DD-RSH-CAM predicts that Na substituting for Ag in chalcopyrite AgAlS2 [I-42d] (1 in 10) has a calculated widest gap near the Fermi level of 3.855 eV and a calculated gap between filled and empty levels of 3.855 eV. Experimentally, undoped AgAlS2 (I-42d) has a band gap of 3.13 eV (single crystal, room-temperature gap).
HSE06 gives the neutral chromium vacancy in tetragonal FrK2CrO4 [I-42m, tetragonal] (32-atom host supercell) a calculated widest gap near the Fermi level of 0.317 eV, a calculated gap between filled and empty levels of 0.317 eV, a net spin moment of the cell of 2 μB and a largest spin moment on one atom of 0.382 μB.
PBEsol gives tetragonal SrCaMnO4 [I4mm, tetragonal] a calculated widest gap near the Fermi level of 0.707 eV and a calculated gap between filled and empty levels of 0.707 eV.
HSE06 predicts that W substituting for Cu in CuPN2 [I-42d] (1 in 8) (remark: doubtful) has a calculated widest gap near the Fermi level of 0.859 eV, a net spin moment of the cell of 1 μB and a largest spin moment on one atom of 0.751 μB.
r²SCAN predicts that a neutral interstitial copper atom in orthorhombic germania (GeO2) [Ima2, orthorhombic] (36-atom host supercell) has a calculated widest gap near the Fermi level of 1.251 eV and a calculated gap between filled and empty levels of 0.000 eV. When undoped GeO2 (rutile, P42/mnm) is measured, the band gap is 4.68 eV.
HSE06 predicts that Pb substituting for Al in TiAuAl [F-43m] (1 in 8) has a calculated widest gap near the Fermi level of 0.919 eV and a calculated gap between filled and empty levels of 0.000 eV.
HSE06 gives rhombohedral In3Ga4P7 [R3m, rhombohedral] a calculated widest gap near the Fermi level of 1.605 eV and a calculated gap between filled and empty levels of 1.605 eV.
HSE06 predicts that a boron dopant on a zinc site (site 2 of 2) in 4H-zinc sulphide (sublattice concentration 1/16) (remark: doubtful) has a calculated widest gap near the Fermi level of 2.455 eV, a net spin moment of the cell of 0.500 μB and a largest spin moment on one atom of 0.083 μB. In the lab, undoped ZnS (4H, P63mc) shows a band gap of 3.85 eV.
LC-ωPBE gives a nitrogen dopant on an oxygen site (site 4 of 7) in orthorhombic Mg4Zn3O7 [Imm2, orthorhombic] (doped with 2.86% nitrogen) (remark: doubtful) a calculated widest gap near the Fermi level of 7.576 eV.
HSE06 gives a scandium dopant on a titanium site in cubic TiRuAl2 [F-43m, cubic] (sublattice concentration 1/16) a calculated widest gap near the Fermi level of 0.774 eV and a calculated gap between filled and empty levels of 0.000 eV.
WC gives monoclinic Si15Cl [Cm, monoclinic] (pair arrangement: intermediate) a calculated widest gap near the Fermi level of 0.205 eV and a calculated gap between filled and empty levels of 0.000 eV.
HSE06 predicts that a tellurium dopant on a tantalum site in double perovskite strontium aluminum tantalate (sublattice concentration 1/4) has a calculated widest gap near the Fermi level of 2.335 eV, a calculated gap between filled and empty levels of 1.206 eV, a net spin moment of the cell of 1 μB and a largest spin moment on one atom of 0.285 μB.
PBEsol predicts that a neutral tellurium-on-selenium antisite in trigonal Cd6S2Se3Te [P31m, trigonal] (36-atom host supercell) has a calculated widest gap near the Fermi level of 0.720 eV and a calculated gap between filled and empty levels of 0.720 eV.
PBE0 predicts that a neutral selenium-on-platinum antisite (site 2 of 5) in trigonal ordered PtS0.8Se1.2 [P3m1, trigonal] (60-atom host supercell) has a calculated widest gap near the Fermi level of 0.905 eV and a calculated gap between filled and empty levels of 0.905 eV.
PBEsol+D3(BJ) gives a neutral Al-on-In antisite in InGaAl4Sb6 [Pm] (48-atom cell) a calculated widest gap near the Fermi level of 0.614 eV and a calculated gap between filled and empty levels of 0.614 eV.
r2SCAN0 gives Ti3Pt3Ge2Si [Imm2] a calculated widest gap near the Fermi level of 2.491 eV and a calculated gap between filled and empty levels of 2.491 eV.